## Li$_{2}$PdSe$_{2}$ [Immm]
DFT (PBE) results
remark: doubtful
mean high-frequency relative permittivity: 9.371
directionally averaged long-wavelength refractive index: 3.061

## ordered In$_{0.25}$Sc$_{0.25}$Al$_{0.5}$N [P3m1], P = 6 GPa
DFT-LDA results
mean high-frequency relative permittivity: 5.816

## Cd$_{5}$ZnS$_{6}$ [P3m1], -0.5% equibiaxial strain in (0001)
DFT (PBEsol) results
remark: doubtful
mean high-frequency relative permittivity: 6.257
directionally averaged long-wavelength refractive index: 2.501

## CaSnPbCl$_{6}$ [P312]
DFT (PBEsol) results
remark: doubtful
mean high-frequency relative permittivity: 3.933
directionally averaged long-wavelength refractive index: 1.983

## ZnPbS$_{2}$ [Pmmn]
DFT (PBEsol) results
remark: doubtful
mean high-frequency relative permittivity: 14.08
directionally averaged long-wavelength refractive index: 3.753

## wurtzite zinc telluride [P6$_{3}$mc], (0001) plane strained biaxially by +2.4%, remaining dimensions unchanged
DFT (PBE) results
remark: doubtful
mean high-frequency relative permittivity: 9.091
measured: unstrained ZnTe (zincblende, F-43m): electronic permittivity 7.3

## ordered Mg$_{0.25}$Cd$_{0.25}$Zn$_{0.5}$O [Cm]
DFT (PBEsol) results
remark: doubtful
mean high-frequency relative permittivity: 5.183
directionally averaged long-wavelength refractive index: 2.277

## TiGeO$_{4}$ [Cmmm], cell parameters taken from SnGeO$_{4}$
DFT (PBE) results
remark: doubtful
mean high-frequency relative permittivity: 6.684

## zinc silicon nitride [P3m1]
DFT (PBEsol) results
remark: doubtful
mean high-frequency relative permittivity: 5.983

## In2ClBr [P4/mmm]
DFT (PBE) results
remark: doubtful
mean high-frequency relative permittivity: 6.955
directionally averaged long-wavelength refractive index: 2.637

## zinc-blende ZnS
DFT (PBE) results
mean high-frequency relative permittivity: 5.997
directionally averaged long-wavelength refractive index: 2.449
linear birefringence (e-ray index minus o-ray index): 0.000
measured: electronic permittivity 5.14 (zincblende), refractive index 2.3 (β, 300 K); ZnS (wurtzite, P63mc): size of the birefringence 0.004 (single crystal, at 1400 nm)

## 2H-silicon carbide, (0001) plane strained biaxially by +3%, remaining dimensions unchanged
PBE+D3(BJ) results
mean high-frequency relative permittivity: 7.247
measured: unstrained SiC (2H, P63mc): electronic permittivity 6.51 (in the basal plane)

## In3ScN4 [P-43m], on the lattice of Y3ScN4
DFT (PBE) results
remark: doubtful
mean high-frequency relative permittivity: 8.851

## gallium phosphide [R$\bar{3}$m], P = 4 GPa
DFT-LDA results
remark: doubtful
mean high-frequency relative permittivity: 12.22
directionally averaged long-wavelength refractive index: 3.496
measured: GaP (F-43m) at ambient pressure: electronic permittivity 9.1 (optical dielectric constant), refractive index 3.31

## w-BN [P63mc]
DFT (PBEsol) results
mean high-frequency relative permittivity: 4.657
directionally averaged long-wavelength refractive index: 2.158
linear birefringence (e-ray index minus o-ray index): 0.039
measured: BN (cubic, F-43m): electronic permittivity 4.5 (300 K), refractive index 2.12; BN (hexagonal layered (hBN), P63/mmc): size of the birefringence 0.9 (single crystal, at 250 nm, optically negative, imaging spectroscopic ellipsometry)

## corundum-type indium oxide, [1$\bar{1}$00], [0001] shear strain component = +1.5%
DFT (PBEsol) results
remark: doubtful
mean high-frequency relative permittivity: 5.154
directionally averaged long-wavelength refractive index: 2.270
measured: unstrained In2O3 (Ia-3): refractive index 1.95 (at 1250 nm); unstrained In2O3 (bixbyite, Ia-3): electronic permittivity 4.6